First-principles data

Mn₂C (manganese carbide) in #58, moments aligned ↑↑↓↓
functional: r2SCAN
remark: doubtful
volume: 11 Å³/atom

ZrGeO₄ in #166
functional: LDA
volume: 10 Å³/atom
observed: ZrGeO4 (I41/a): volume = 10.41 Å³/atom (diffraction)

Sr₂LuIn₃O₈ (strontium lutetium indium oxide) in #166
functional: r2SCAN+rVV10
volume: 15 Å³/atom

Cs₂CuAuCl₂Br₄ in #139, -1% [100] uniaxial strain
functional: PBEsol
volume: 30 Å³/atom

C₈H₄N₂ in #14, 3 GPa
functional: r2SCAN+D3(BJ)
volume: 9 Å³/atom
observed: C8H4N2 (P21/c) at ambient pressure: volume = 11.77 Å³/atom (293 K, diffraction)

intermetallic Mn₃Fe₃Pt₂Ni₂ in #99
functional: HSE06
remark: doubtful: it relaxed to a cell whose proportions differ from the given one's by over 8%
volume: 14 Å³/atom

AlBNSb in #156
functional: rev-vdW-DF2
volume: 15 Å³/atom

Ag₂ZnGeS₂Se₂ in #42
functional: r2SCAN
volume: 23 Å³/atom